Compound  Space group  System  Functional  Calculated smallest direct gap [eV]  experiment
rock salt SrO  Fm3̄m  -  WC  3.282  smallest direct gap 5.79 eV (at X, at an unstated temperature, by optical measurements, on a single crystal)
rhombohedral GeTe  -  under biaxial strain of +2.4% in the (0001) plane  B3PW91  1.331  -
delafossite YCuO2  R-3m  -  PBE0  4.749  -
rock salt KF  -  -  HSE06@PBE  8.412  band gap 11.0 eV (rock-salt, approximate)
cubic K₂CsSb  -  -  HSE06  1.749  band gap 1.0 eV (cubic, AlCu2Mn type, p-type)
fluorite CdF₂  -  +1.6% (001) biaxial strain, out-of-plane dimension fixed  HSE06@PBE  5.523  unstrained CdF2 (Fm-3m): smallest direct gap 8.7 eV
beta-PbF₂  -  -  PBEsol  4.459  band gap 5.0 eV (CaF2 type, approximate)
NaCl-type BaTe  -  under biaxial strain of +2% in the (110) plane  LDA  1.642  -